Computed values

r2SCAN meta-GGA run on Cu2O (space group Pn-3m), at 4 GPa finished: volume per atom = 12.5 Å^3/atom [experimental value: Cu2O (Pn-3m) at ambient pressure: volume = 12.96 Å³/atom (diffraction)]